Zn4Si2O7(OH)2·H2O [Imm2] | hybrid DFT (HSE06) | isotropic shear modulus: 26.6 GPa | isotropic Young's modulus: 72.2 GPa | isotropic Poisson's ratio: 0.357 | elastic constant C11: 116 GPa | elastic constant C12: 83.3 GPa | elastic constant C13: 53.1 GPa; vs experiment: shear modulus 26.5 GPa (hemimorphite, single crystal, 298 K, Hashin-Shtrikman average from single-crystal moduli, Brillouin spectroscopy), Poisson's ratio 0.345 (single crystal, Brillouin scattering)
rock-salt RbF | r²SCAN0 (remark: of the electrons alone, at long wavelengths) | refractive index: 1.40 | birefringence: 0.000; vs experiment: refractive index 1.396 (at 589 nm, 298 K)
Tl2CeP2S7 [P21/c] | hybrid DFT (HSE06) | volume: 27.4 Å³ per atom; vs experiment: volume 25.06 Å³/atom (175 K, diffraction)
face-centered cubic Pb | revTPSS | bulk modulus: 47 GPa; vs experiment: bulk modulus 41 GPa (approximate)
zinc-blende ZnSe | hybrid DFT (HSE06) | formation energy: -0.88 eV per atom; vs experiment: formation enthalpy -160 kJ/mol (298 K, thermochemical tables)
monoclinic WO₃ [P2₁/c, #14], r2SCAN-optimized structure | G₀W₀@r²SCAN | calculated band gap: 3.12 eV; vs experiment: band gap 2.7 eV
tetragonal TlSe [I4/mcm, #140] | BEEF-vdW | longitudinal speed of sound: 2.11 km/s | transverse speed of sound: 1.14 km/s | Debye temperature: 118 K; vs experiment: Debye temperature 180 K (tetragonal)
CuAlTe2 [I-42d] | B3LYP | lattice constant a: 6.176 Å | lattice constant c: 12.178 Å; vs experiment: a = 5.976, c = 11.8 Å (chalcopyrite, 298 K)
rock-salt MgS | HSE06+D3 | highest phonon at Γ with LO-TO splitting: 428 cm⁻¹ | LO phonon at Γ: 428 cm⁻¹; vs experiment: zone-centre LO phonon 430 cm⁻¹ (NaCl type)
cubic RbCaF₃ | rVV10 | formation energy: -3.62 eV per atom
Ge3 Na1 P3 [Pmc2₁, #26] | revPBE+D3 | lattice constant a: 3.605 Å | lattice constant b: 8.099 Å | lattice constant c: 10.144 Å; vs experiment: a = 3.628, b = 8.407, c = 10.332 Å (93 K, diffraction, on the paper's own axes)
B2 CsI | PBE0 | static dielectric constant: 8.4; vs experiment: static permittivity 6.59
C14 HfAl₂ | r²SCAN0 | formation energy: -0.56 eV per atom
fcc Cu | DFT (PBE) | bulk modulus: 141 GPa; vs experiment: bulk modulus 140 GPa (cold-drawn)
ZnMn2O4 [I41/amd] | r²SCAN+D3 | formation energy: -2.01 eV per atom; vs experiment: formation enthalpy -1337 kJ/mol, or -1.9796 eV/atom (hetaerolite, 298.15 K)
barium chromium oxide Ba₃Cr₂O₈ [R3̄m, #166] | HSEsol | lattice constant a: 5.680 Å | lattice constant c: 21.100 Å; vs experiment: a = 5.757, c = 21.388 Å (diffraction)